BaBe2ZnB2O6F2 (P-3) by HSE06 → unit-cell edge length a 4.597 Å, lattice parameter c 7.786 Å, density 4.386 g/cm^3, mean distance to the closest neighbouring atom 1.595 Å; vs measured: a = 4.6, c = 7.704 Å (293 K, X-ray diffraction)
lutetium bismuth oxide LuBiO4 (P2/c) by PBEsol → unit-cell edge length a 5.184 Å, unit-cell edge length b 5.395 Å, lattice parameter c 5.391 Å, density 9.870 g/cm^3, mean distance to the closest neighbouring atom 2.100 Å, β (conventional cell) 91.53 deg
Ce2NOCl (P3m1), P3m1 order with 100% unlike pairs by PBEsol → unit-cell edge length a 3.924 Å, lattice parameter c 6.987 Å, density 6.162 g/cm^3, mean distance to the closest neighbouring atom 2.442 Å
orthorhombic bismuth selenide (Pnma), +1.5% biaxial strain in the (001) plane by r2SCAN → unit-cell edge length a 12.54 Å, unit-cell edge length b 4.198 Å, lattice parameter c 11.51 Å, density 7.177 g/cm^3, mean distance to the closest neighbouring atom 2.772 Å, minimum first-shell coordination distance d_min of Se 2.712 Å; vs measured: Bi2Se3 (Pnma): a = 11.83, b = 4.09, c = 11.62 Å (diffraction, on the paper's own axes); unstrained Bi2Se3 (paraguanajuatite, R-3m): density = 7.704 g/cm³ (X-ray density from synthetic cell, X-ray cell)
LaCoNb2O7Br (P4/mmm), -0.75% biaxial strain in the (001) plane by r2SCAN → unit-cell edge length a 3.858 Å, lattice parameter c 11.90 Å, density 5.393 g/cm^3, mean distance to the closest neighbouring atom 2.052 Å, minimum first-shell coordination distance d_min of Br 2.728 Å, longest center-to-vertex distance in the Br coordination polyhedron 2.728 Å
strontium cobalt palladium oxide SrCoPdO6 (P-31m), -1% uniaxial strain along [0001] by r2SCAN → unit-cell edge length a 5.010 Å, lattice parameter c 10.76 Å, density 4.956 g/cm^3, mean distance to the closest neighbouring atom 1.960 Å, minimum first-shell coordination distance d_min of Co 1.846 Å, longest center-to-vertex distance in the Co coordination polyhedron 1.846 Å
ScSbSe3 (P21/m), +0.8% biaxial strain in the (001) plane by HSE06+D3 → unit-cell edge length a 7.044 Å, unit-cell edge length b 3.911 Å, lattice parameter c 9.735 Å, density 4.998 g/cm^3, mean distance to the closest neighbouring atom 2.669 Å, minimum first-shell coordination distance d_min of Sc 2.696 Å
4H-germanium by r2SCAN → unit-cell edge length a 4.000 Å, lattice parameter c 13.13 Å, density 5.302 g/cm^3, mean distance to the closest neighbouring atom 2.450 Å, minimum first-shell coordination distance d_min of Ge 2.448 Å, longest center-to-vertex distance in the Ge coordination polyhedron 2.472 Å; vs measured: a = 3.99, c = 13.107 Å (4-layer polytype, powder X-ray diffraction refinement); Ge (diamond cubic, Fd-3m): density = 5.35 g/cm³ (given as specific gravity)
Ba2CoZnN (P4/mmm) by r2SCAN → unit-cell edge length a 5.789 Å, lattice parameter c 3.527 Å, density 5.800 g/cm^3, mean distance to the closest neighbouring atom 2.541 Å
Zr2CrWTa4C8 (P-1), -3% biaxial strain in the (001) plane by r2SCAN → unit-cell edge length a 5.330 Å, unit-cell edge length b 6.146 Å, lattice parameter c 6.391 Å, density 11.88 g/cm^3, mean distance to the closest neighbouring atom 2.154 Å, minimum first-shell coordination distance d_min of Ta 2.119 Å
Cu2CdGeTe4 (I-42m), +1% uniaxial strain along [001] by r2SCAN → unit-cell edge length a 6.161 Å, lattice parameter c 12.12 Å, density 5.941 g/cm^3, mean distance to the closest neighbouring atom 2.616 Å, minimum first-shell coordination distance d_min of Cd 2.841 Å, longest center-to-vertex distance in the Cd coordination polyhedron 2.841 Å; vs measured: unstrained Cu2CdGeTe4 (tetragonal, I-42m): a = 6.14 Å (XRD), density = 6.05 g/cm³
Ti2NbCo8Al (Fmmm) by r2SCAN → unit-cell edge length a 6.900 Å, unit-cell edge length b 7.315 Å, lattice parameter c 22.20 Å, density 8.147 g/cm^3, mean distance to the closest neighbouring atom 2.474 Å, minimum first-shell coordination distance d_min of Nb 2.448 Å
Hf2ReS3Se3 (Cm), +0.5% biaxial strain in the (001) plane by r2SCAN+D3(BJ) → unit-cell edge length a 12.93 Å, unit-cell edge length b 3.440 Å, lattice parameter c 10.23 Å, density 7.375 g/cm^3, mean distance to the closest neighbouring atom 2.515 Å, minimum first-shell coordination distance d_min of S 2.426 Å
barium strontium oxide BaSr3O3 (R3m) by HSE06 → unit-cell edge length a 8.222 Å, lattice parameter c 9.935 Å, density 3.839 g/cm^3, mean distance to the closest neighbouring atom 2.447 Å
Co2S (Cmcm), at 2 GPa by r2SCAN+D3(BJ) → unit-cell edge length a 3.348 Å, unit-cell edge length b 13.39 Å, lattice parameter c 3.509 Å, density 6.330 g/cm^3, mean distance to the closest neighbouring atom 2.142 Å, minimum first-shell coordination distance d_min of S 2.136 Å
HfZr2Ag intermetallic (P4/mmm), +2% biaxial strain in the (110) plane by r2SCAN → unit-cell edge length a 3.180 Å, lattice parameter c 8.588 Å, density 8.971 g/cm^3, mean distance to the closest neighbouring atom 3.051 Å, minimum first-shell coordination distance d_min of Ag 3.029 Å, longest center-to-vertex distance in the Ag coordination polyhedron 3.180 Å
titanium tin selenide Ti2SnSe6 (C2/m) by r2SCAN+rVV10 → unit-cell edge length a 16.43 Å, unit-cell edge length b 3.657 Å, lattice parameter c 7.560 Å, density 5.218 g/cm^3, mean distance to the closest neighbouring atom 2.562 Å, β (conventional cell) 105.3 deg
Ru3AlCo3 intermetallic (R3m), -1.2% uniaxial strain along [0001] by PBEsol (remark: not the ground state) → unit-cell edge length a 2.639 Å, lattice parameter c 42.44 Å, density 9.870 g/cm^3, mean distance to the closest neighbouring atom 2.501 Å, minimum first-shell coordination distance d_min of Al 2.589 Å, longest center-to-vertex distance in the Al coordination polyhedron 2.639 Å
SnSb2O6 (C2/c), -1.6% biaxial strain in the (001) plane by r2SCAN → unit-cell edge length a 16.92 Å, unit-cell edge length b 4.774 Å, lattice parameter c 5.579 Å, density 6.754 g/cm^3, mean distance to the closest neighbouring atom 1.967 Å, minimum first-shell coordination distance d_min of O 1.895 Å
MoRh2Pt intermetallic (Pmm2) by r2SCAN → unit-cell edge length a 2.757 Å, unit-cell edge length b 4.373 Å, lattice parameter c 4.815 Å, density 14.21 g/cm^3, mean distance to the closest neighbouring atom 2.684 Å, minimum first-shell coordination distance d_min of Mo 2.670 Å
W2VSnS8 (P3m1) by rev-vdW-DF2 → unit-cell edge length a 3.351 Å, lattice parameter c 23.49 Å, density 5.768 g/cm^3, mean distance to the closest neighbouring atom 2.446 Å
Fe3Ge (Fm-3m) by PBEsol → unit-cell edge length a 5.634 Å, density 8.919 g/cm^3, mean distance to the closest neighbouring atom 2.440 Å, minimum first-shell coordination distance d_min of Ge 2.440 Å, longest center-to-vertex distance in the Ge coordination polyhedron 2.440 Å; vs measured: Fe3Ge (Fm-3m): a = 5.77 Å (nanostructure, HAADF-STEM)
Ga2TaPO8 (Cmmm), at 6 GPa by HSE06 → unit-cell edge length a 6.173 Å, unit-cell edge length b 6.332 Å, lattice parameter c 5.785 Å, density 7.041 g/cm^3, mean distance to the closest neighbouring atom 1.798 Å
calcium rhodium selenide CaRhSe3 (Cmcm) by r2SCAN → unit-cell edge length a 3.775 Å, unit-cell edge length b 11.67 Å, lattice parameter c 9.528 Å, density 6.012 g/cm^3, mean distance to the closest neighbouring atom 2.605 Å, minimum first-shell coordination distance d_min of Rh 2.501 Å
C6H12O2 (P-1) by r2SCAN+D3(BJ) → unit-cell edge length a 4.631 Å, unit-cell edge length b 7.471 Å, lattice parameter c 9.823 Å, density 1.176 g/cm^3, mean distance to the closest neighbouring atom 1.116 Å; vs measured: a = 4.727, b = 7.696, c = 10.139 Å (single crystal, 150 K, single-crystal X-ray diffraction, on the paper's own axes)
C10H10O4Te2 (P-1) by HSE06+D3 → unit-cell edge length a 5.672 Å, unit-cell edge length b 6.783 Å, lattice parameter c 8.442 Å, density 2.483 g/cm^3, mean distance to the closest neighbouring atom 1.199 Å, minimum first-shell coordination distance d_min of Te 2.103 Å
Cs2NaScCl6 double perovskite (Fm-3m) by HSE06 → unit-cell edge length a 10.60 Å, density 3.049 g/cm^3, mean distance to the closest neighbouring atom 2.776 Å, minimum first-shell coordination distance d_min of Sc 2.494 Å, longest center-to-vertex distance in the Sc coordination polyhedron 2.494 Å; vs measured: a = 10.488 Å (elpasolite (cubic K2NaAlF6 type), powder X-ray diffraction)
Ni3Al5 intermetallic (C2/m), +1.5% biaxial strain in the (001) plane by r2SCAN → unit-cell edge length a 10.68 Å, unit-cell edge length b 2.850 Å, lattice parameter c 8.709 Å, density 4.907 g/cm^3, mean distance to the closest neighbouring atom 2.470 Å, minimum first-shell coordination distance d_min of Ni 2.465 Å
C12H7NO3 (P-1), at 2 GPa by HSE06+D3 → unit-cell edge length a 6.616 Å, unit-cell edge length b 6.642 Å, lattice parameter c 10.22 Å, density 1.730 g/cm^3, mean distance to the closest neighbouring atom 1.176 Å, minimum first-shell coordination distance d_min of C 1.077 Å
antimony pentachloride (SbCl5) (P21/c), at 3 GPa by r2SCAN+D3(BJ) → unit-cell edge length a 9.149 Å, unit-cell edge length b 11.18 Å, lattice parameter c 11.64 Å, density 3.518 g/cm^3, mean distance to the closest neighbouring atom 2.354 Å, minimum first-shell coordination distance d_min of Cl 2.304 Å
lithium chromium oxide (LiCrO2) (C2/m) by PBEsol → unit-cell edge length a 4.853 Å, unit-cell edge length b 2.905 Å, lattice parameter c 5.078 Å, density 4.455 g/cm^3, mean distance to the closest neighbouring atom 2.002 Å, β (conventional cell) 108.8 deg
tin selenide (SnSe) (P21/m) by rVV10 → unit-cell edge length a 4.392 Å, unit-cell edge length b 4.315 Å, lattice parameter c 6.266 Å, density 5.777 g/cm^3, mean distance to the closest neighbouring atom 2.798 Å, β (conventional cell) 106.9 deg; vs measured: SnSe (orthorhombic distorted rock salt, Pnma): density = 6.18 g/cm³ (300 K)